{"formula": "L12 Pt3Sn", "xc": "DFT-PBE", "average DOS within approximately ±0.2 eV of the Fermi level [states/eV per atom]": 0.298, "mean magnitude of the group velocity on the Fermi surface [10⁵ m/s]": 2.996, "direction-averaged Drude plasma frequency [eV]": 2.229, "mean ρ0 × λ over crystal directions [10⁻¹⁶ Ω m²]": 32.35}
{"formula": "trigonal Ga4InN6Y", "sg": "P3m1", "case": "-1.5% biaxial strain in (0001), no Poisson relaxation", "xc": "PET-OMat-S (machine-learned potential)", "energy relative to the unstrained structure [meV per atom]": 6.282, "mean biaxial stress (tension positive) [GPa]": -5.112}
{"formula": "cubic KLaMgMoO6", "sg": "F-43m", "xc": "DFT-PBE", "conduction-band effective mass [m0]": 1.05}
{"formula": "orthorhombic potassium arsenite", "sg": "Pbcm", "case": "-1% (100) biaxial strain", "measured": "unstrained KAsO2 (Pbcm): volume = 18.03 Å³/atom (diffraction)", "xc": "PW91", "cell volume per atom [A^3/atom]": 19}
{"formula": "orthorhombic AsGaInSb", "sg": "Pmm2", "case": "+1.5% (001) biaxial strain", "xc": "DFT-PBEsol", "longest As–X distance (X = first-shell neighbor) [Å]": 2.658, "strain perpendicular to the (001) plane [%]": -1.541}
{"formula": "hexagonal BiSbSe4", "sg": "P-6m2", "xc": "WC", "average DOS within approximately ±0.2 eV of the Fermi level [states/eV per atom]": 0.661}
{"formula": "monoclinic Ge3N8Si3", "sg": "Pm", "case": "-0.75% (001) biaxial strain", "xc": "DFT-r2SCAN", "theoretical Eg^dir [eV]": 3.978}
{"formula": "cubic NiRu", "sg": "Pm-3m", "xc": "r²SCAN+rVV10", "theoretical electronic band gap [eV]": 0.0}
{"formula": "orthorhombic lead zirconate", "sg": "Amm2", "case": "-0.5% (010) biaxial strain", "xc": "GLLB-SC", "theoretical electronic band gap [eV]": 4.7}
{"formula": "cubic zirconia", "measured": "band gap = 5.8 eV (cubic fluorite, indirect)", "xc": "SCAN", "theoretical electronic band gap [eV]": 4.0}
{"formula": "scheelite hafnium germanate", "case": "at a pressure of 10 GPa", "xc": "DFT-r2SCAN", "theoretical electronic band gap [eV]": 5.2}
{"formula": "orthorhombic Al3In3N8Sc2", "sg": "Cmm2", "xc": "DFT (LDA)", "cell volume per atom [A^3/atom]": 13}
{"formula": "MoSiC2", "sg": "P-4m2", "xc": "MACE-MPA-0 (machine-learned potential)", "K0 [GPa]": 154}
{"formula": "CaRhO3", "sg": "Cmcm", "measured": "a = 3.101, b = 9.855, c = 7.264 Å (powder X-ray diffraction, on the paper's own axes)", "xc": "DFT-r2SCAN", "volumetric mass density [g/cm^3]": 5.689, "nearest-neighbor distance averaged over all atoms [Å]": 2.062, "lattice parameter along the a axis [Å]": 3.114, "b-axis length [Å]": 9.816, "c lattice constant [Å]": 7.295, "average Rh-site bond length (6 nearest neighbors) [Å]": 2.008}
{"formula": "rhombohedral Pb3S2Se3Sn2", "sg": "R-3m", "case": "+2% (10-10) biaxial strain", "xc": "DFT-PBE", "cell volume per atom [A^3/atom]": 29}
{"formula": "hcp silver", "case": "initially HCP", "measured": "volume = 17.81 Å³/atom (diffraction)", "xc": "DFT-PBEsol", "cell volume per atom [A^3/atom]": 17}
{"formula": "HgZn3Se2Te2", "sg": "Pm", "xc": "Stillinger-Weber (force field)", "K0 [GPa]": 65}
{"formula": "tetragonal BaCaCu4O4", "sg": "I-4m2", "xc": "DFT (LDA)", "mh* (harmonic average over directions) [m0]": 3.274}
{"formula": "monoclinic AgAlO8W2", "sg": "P2/c", "xc": "optB88-vdW", "theoretical electronic band gap [eV]": 2.2}
{"formula": "SSb6Te8", "case": "sheet", "xc": "DFT-PBE", "electron affinity [eV]": 4.3}
{"formula": "orthorhombic CoFeMnPt", "sg": "Pmmm", "xc": "DFT-PBEsol", "volumetric mass density [g/cm^3]": 12.63, "nearest-neighbor distance averaged over all atoms [Å]": 2.561, "lattice parameter along the a axis [Å]": 3.594, "b-axis length [Å]": 3.649, "c lattice constant [Å]": 3.657, "average Co-site bond length (12 nearest neighbors) [Å]": 2.569}
{"formula": "BaPbTi2O6", "sg": "Fm-3m", "case": "at 4 GPa", "xc": "DFT-PBEsol", "lattice parameter along the a axis [Å]": 7.846, "volumetric mass density [g/cm^3]": 7.375, "nearest-neighbor distance averaged over all atoms [Å]": 2.124, "minimum first-shell distance around O [Å]": 1.961, "longest O–X distance (X = first-shell neighbor) [Å]": 1.961, "change in cell volume [%]": -2.033}
{"formula": "cubic Fe7Gd6Pt16", "sg": "Fm-3m", "xc": "PBE+U", "lattice parameter along the a axis [Å]": 12.66}
{"formula": "Sn2SSe3", "case": "sheet, on the lattice of Mo2SSe3", "xc": "DFT-r2SCAN", "workfunction [eV]": 5.5}